DFT results

barium silicide (BaSi2) (P6/mmm), at 2 GPa
functional: RPBE
average volume per atom: 25.3 Å³/atom
measured: BaSi2 (P6/mmm) at ambient pressure: volume 26.87 Å³/atom (diffraction)

InAl2B3N6 (P-6m2)
functional: DFT (r2SCAN)
remark: doubtful: it includes the strain energy of another functional's geometry
heat of formation: 0.23 eV atom⁻¹